DFT-r2SCAN predicts that Pb3HgTe4 (P4/mmm) has an a-axis length of 4.548 Å, a unit-cell edge length c of 12.90 Å, a mass per unit volume of 8.290 g/cm^3, an avg. NN distance rNN of 3.187 Å, a shortest bond length from Hg to its first coordination sphere of 3.172 Å and a longest Hg–X distance (X = first-shell neighbor) of 3.216 Å.
DFT-PBEsol predicts that Ca2BiI (P4/mmm) has a min. optical phonon freq. at Γ (imag. as negative) of 39.43 cm-1.
DFT-PBEsol gives CaIrGaSn (Cmc2_1) a formation energy from the elements of -0.61 eV atom⁻¹.
PET-OMat-S (machine-learned potential) gives ZrCu4Al8 (I4/mmm) a GH of 51.60 GPa, an isotropic Young's modulus in the Voigt–Reuss–Hill (VRH) scheme of 133.8 GPa, a C11 of 194.3 GPa, a C12 of 76.39 GPa, a C13 of 70.17 GPa and a C33 of 167.4 GPa.
DFT-r2SCAN predicts that LiNbO3-type TiFeO3 has a mass per unit volume of 4.892 g/cm^3, an avg. NN distance rNN of 1.929 Å, an a-axis length of 5.105 Å, a unit-cell edge length c of 13.69 Å and a mean bond length between the Fe site and its 6 nearest neighbours of 2.092 Å. Experimentally, it has a density of 4.9 g/cm³ (wangdaodeite (LiNbO3 type)) and a = 5.124, c = 13.747 Å (LiNbO3-type, hexagonal setting, synchrotron powder XRD).
MACE-MPA-0 (machine-learned potential) predicts that CdHg3STe3 (Amm2) has a volume of 34.2 Å³/atom.
DFT-PBEsol predicts that RbIrSbO6 (P312) (under +5.4% shear between [11-20] and [0001]) has a magnetic moment per atom of 0.16 μB/atom.
BEEF-vdW predicts that LuPt2Ni (P4/mmm) has a bulk modulus of 152 GPa.
DFT-HSE06 predicts that WC-type molybdenum monophosphide ((11-20) in-plane biaxial strain of +2%) has a DOS within ~0.2 eV of EF of 0.294 states/eV per atom, a Fermi-surface average of vF of 7.764 10⁵ m/s, a total energy per atom referenced to zero strain of 18.31 meV atom⁻¹ and an average in-plane normal stress (+ tensile, − compressive) of 10.27 GPa.
r2SCAN-L gives VMo2TaS8 (P3m1) a DOS within ~0.4 eV of EF of 0.228 states/eV per atom, a spin polarisation in the vicinity of the Fermi level of -29.19 % and a largest single-site spin moment (m_max) of 0.952 μ_B.
DFT (LDA) predicts that Ag3CuIn2 (Amm2) has a DOS within ~0.2 eV of EF of 0.266 states/eV per atom.
DFT-PBEsol predicts that FeCdSi5 (Ama2) has a formation energy from the elements of 0.09 eV atom⁻¹.
HSEsol predicts that PdAuSb4 (P4/mmm) has a DOS within ~0.2 eV of EF of 0.296 states/eV per atom.
TASK predicts that Cs2KSbF6 (Fm-3m) has a median energy of optical excitations of 14.51 eV.
DFT-r2SCAN gives Cd2SnSTeSe (Cmcm) a mass per unit volume of 6.407 g/cm^3, an avg. NN distance rNN of 2.831 Å, an a-axis length of 5.855 Å, a lattice constant b of 17.64 Å, a unit-cell edge length c of 5.841 Å and a mean bond length between the Cd site and its 6 nearest neighbours of 2.926 Å.
DFT (LDA) gives Co2PtPd (Pmmm) a volume of 12.5 Å³/atom.
SCAN predicts that Cd3ZnS4 (R-3m) (at a pressure of 4 GPa) has a volume of 18.4 Å³/atom.
GW (G0W0 from r2SCAN) predicts that LiVRuSi (F-43m) (using the LiTaRuSi cell parameters) has a calculated electronic band gap of 0.55 eV.
DFT-r2SCAN predicts that PtNi2Ga (I-4m2) (at a pressure of 10 GPa) has a DOS within ~0.2 eV of EF of 1.177 states/eV per atom and a Fermi-surface average of vF of 2.336 10⁵ m/s.
DFT-r2SCAN predicts that Al2Ga3N3As2 (C2) (+3% biaxial strain in the (001) plane, other dimensions held) has a total energy per atom referenced to zero strain of 24.25 meV atom⁻¹ and an average in-plane normal stress (+ tensile, − compressive) of 8.320 GPa.
DFT (LDA) predicts that Nb8Pd (Fmmm) has a DOS within ~0.2 eV of EF of 0.962 states/eV per atom.
rVV10 predicts that C18H10F2N2O4 (P-1) (at 1 GPa) has a calculated electronic band gap of 0.00 eV.
evGW0@r2SCAN gives Sr3CaS4 (P4/mmm) a calculated electronic band gap of 4.28 eV.
DFT-r2SCAN gives Ca2Ni2O5 (P4/mmm) ((110) in-plane biaxial strain of +2.4%) an a-axis length of 3.689 Å, a unit-cell edge length c of 7.554 Å, a mass per unit volume of 4.486 g/cm^3, an avg. NN distance rNN of 2.011 Å, a shortest bond length from Ni to its first coordination sphere of 1.868 Å and a longest Ni–X distance (X = first-shell neighbor) of 1.897 Å.